Computed values

Compound  Space group  lab value  Functional  Remark  Result
RbOs2O6 β-pyrochlore  -  a = 10.12 Å (beta-pyrochlore)  PBE0  -  cell length a 10.098 angstrom
ScCl3  R-3  a = 6.384, c = 17.78 Å (BiI3 type)  rVV10  -  cell length a 6.380 angstrom; c 17.441 angstrom
melilite-type Ca2ZnSi2O7  -  a = 7.87, c = 5.01 Å (melilite, 298 K, X-ray diffraction)  BLYP  -  cell length a 7.963 angstrom; c 5.104 angstrom
dimorphite (As4S3)  Pnma  a = 9.12, b = 7.99, c = 10.1 Å (diffraction, on the paper's own axes)  r2SCANh  -  cell length a 9.427 angstrom; b 8.251 angstrom; c 10.552 angstrom
CaTa2O6  Pnma  a = 11.068, b = 7.505, c = 5.378 Å (diffraction, on the paper's own axes)  revPBE+D3  -  cell length a 11.117 angstrom; b 7.527 angstrom; c 5.370 angstrom
Heusler Ni2MnSn  Fm-3m  a = 6.059 Å (D0_3)  vdW-DF-cx  -  cell length a 5.980 angstrom
tetragonal potassium copper fluoride  I4/mcm, tetragonal  a = 5.855, c = 7.852 Å (tetragonal distorted perovskite, X-ray diffraction)  BLYP  -  cell length a 6.087 angstrom; c 7.968 angstrom
α-tungsten monoboride  I4_1/amd, tetragonal  a = 3.12, c = 16.93 Å (Bg)  hybrid DFT (HSE06)  -  cell length a 3.121 angstrom; c 16.869 angstrom
rock-salt lanthanum nitride  -  a = 5.3 Å (NaCl type)  optB86b-vdW  -  cell length a 5.278 angstrom
rubidium lead chloride RbPb2Cl5  P2_1/c, monoclinic  -  hybrid DFT (HSE06)  -  cell length a 9.040 angstrom; b 8.250 angstrom; c 12.730 angstrom; β angle 90.49 °
titanium dibromide  P-3m1, trigonal  a = 3.629, c = 6.492 Å (CdI2 type)  LAK  -  cell length a 3.937 angstrom; c 6.270 angstrom
CsSnI3  Pnma  a = 10.35, b = 4.763, c = 17.684 Å (300 K, X-ray diffraction, on the paper's own axes)  r2SCAN0  it relaxed far from the starting structure  cell length a 8.839 angstrom; b 12.389 angstrom; c 8.559 angstrom